[WC] InGa3P2As2 (R3m, #160), [0001]–[1-100] shear strain: +1.12%: energy difference ΔE with respect to the unstrained lattice = 0.317 meV atom⁻¹, τ = 0.393 GPa
[DFT (r2SCAN)] CdPbPAs (I212121): mass per unit volume = 6.196 g/cc, mean nearest-neighbour distance = 2.615 angstrom, length of lattice vector a = 6.074 angstrom, length of lattice vector b = 6.149 angstrom, cell length c = 12.21 angstrom, ⟨d⟩ from the Pb site to its 4 NNs = 2.675 angstrom
[hybrid DFT (HSE06)] Y3CuGa2Al3 (P-62m): formation energy per atom = -0.69 eV atom⁻¹
[revPBE0] P (Amm2, #38), (001) biaxial strain, ε = -1%: computed E_gap = 2.22 eV [observed: unstrained P (orthorhombic black phosphorus (A17), Cmce): band gap = 0.35 eV]
[DFT (r2SCAN)] Mg4SeTe3 (R3m), -2.4% biaxial strain in the (0001) plane, other dimensions held: static k value = 7.0
[DFT (r2SCAN)] K4SnGeSe2Te2 (Pm, #6): computed lowest direct bandgap = 1.489 eV
[hybrid DFT (HSE06)] NaZnAsO4 (I-4): computed lowest direct bandgap = 5.201 eV
[TM] Ag2CdI4 (P-42m, #111): conduction-band effective mass = 0.25 m0
[hybrid DFT (HSE06)] VCrPt4 (Pmmm, #47), uniaxial [010] strain of +1.5% (remark: doubtful: the cells may be in different spin or electronic states, so their differences needn't come from the stated change): net magnetization = 0.84 μB per atom
[DFT-PBEsol] Hf2CrN (Immm, #71): mass per unit volume = 11.88 g/cc, mean nearest-neighbour distance = 2.031 angstrom, length of lattice vector a = 3.228 angstrom, length of lattice vector b = 3.676 angstrom, cell length c = 9.969 angstrom, ⟨d⟩ from the Cr site to its 2 NNs = 1.838 angstrom
[GAM] LaAgHgGa2 (F222, #22): computed E_gap = 0.00 eV
[MVS] Lu4Ir2AgAuC2 (I4/mmm, #139), [100]–[001] shear strain: +3.38%: average DOS within approximately ±0.2 eV of the Fermi level = 0.239 states/eV per atom
[SOGGA] Sr2Mn3As2O2 (I-4m2, #119): formation energy per atom = -1.31 eV atom⁻¹
[DFT (LDA)] GaAl3P3Sb (R3m, #160): orientationally averaged effective hole mass (harmonic average) = 0.256 m0
[PET-OMAD-S (machine-learned potential)] Au3Cu (Pm-3m), -1.5% uniaxial strain along [111]: energy difference ΔE with respect to the unstrained lattice = 1.266 meV atom⁻¹, uniaxial stress (+ tensile, − compressive) = -1.756 GPa
[HSE12s] Ti6SiSn2 (P-62m, #189): average DOS within approximately ±0.2 eV of the Fermi level = 0.395 states/eV per atom